{"compound": "cubic BAs", "space_group": "F-43m", "system": "Sb substituting for As, 1 in 16", "method": "GGA-PBEsol", "a-axis lattice constant [Å]": 4.807, "⟨d_NN⟩ (dopant site, 4-fold coordination) [Å]": 2.210, "relative change in mean atomic volume [%]": 1.847}
{"compound": "CrTiC2(11-20) surface", "space_group": "R-3m, No. 166", "system": "8.8 Å slab", "method": "GGA-PBEsol", "remark": "doubtful", "vacuum work function [eV]": 4.46}
{"compound": "L12 InLa3(111) surface", "system": "11.7 Å slab", "method": "GGA-PBE", "vacuum work function [eV]": 3.05}
{"compound": "copper (Cu)", "system": "(111) surface plane, 12.6 Å slab", "lab value": "work function = 4.88 eV (fcc, single crystal, (111) face)", "method": "r²SCAN+D3(BJ)", "vacuum work function [eV]": 4.78}
{"compound": "zinc-blende magnesium monoxide", "lab value": "MgO (Fm-3m): Young's modulus = 310 GPa (at room temperature, on a single crystal); MgO (periclase, Fm-3m): shear modulus = 130 GPa (298 K)", "method": "r²SCAN", "G_H [GPa]": 50.78, "VRH-averaged elastic modulus E [GPa]": 134.3, "c11 [GPa]": 155.4, "c12 [GPa]": 110.8, "c44 [GPa]": 87.17}
{"compound": "TiGeSi", "space_group": "Fdd2", "system": "(100) surface, 3.7 Å film", "method": "GGA-PBE", "γ_surf [J/m2]": 1.56}
{"compound": "gallium monophosphide (GaP)", "system": "(110) surface plane, 11.7 Å slab", "lab value": "surface energy = 1.9 J/m² (zinc-blende, (110) face)", "method": "revPBE", "remark": "doubtful: it includes the strain energy of another functional's geometry", "γ_surf [J/m2]": 0.64}
{"compound": "B1 zinc monoxide", "lab value": "ZnO (P63mc): formation enthalpy = -349.6 kJ/mol", "method": "GGA-PBE", "formation enthalpy [eV per atom]": -1.29}
{"compound": "Zr3SrBa2O9", "space_group": "P-3m1, No. 164", "method": "GGA-PBE", "cell volume per atom [A^3/atom]": 15.0}
{"compound": "Cr2Nb2CN", "space_group": "P4mm, No. 99", "method": "PET-OMat-S (machine-learned potential)", "cell volume per atom [A^3/atom]": 11.6}
{"compound": "ordered In0.5Ga0.5N", "space_group": "Cm, No. 8", "lab value": "In0.5Ga0.5N (alloy, wurtzite, P63mc): band gap = 1.75 eV (film, 295 K, optical absorption)", "method": "LDA", "theoretical largest spacing between adjacent energy levels near the Fermi level [eV]": 0.441, "theoretical E_LUMO − E_HOMO [eV]": 0.441}
{"compound": "ordered PtS1.5Te0.5", "space_group": "P3m1, No. 156", "system": "neutral S antisite on the Te site (S(Te)), pure-element reservoirs, 24-atom supercell", "method": "PBE+D3(BJ)", "E_f [eV]": -0.46}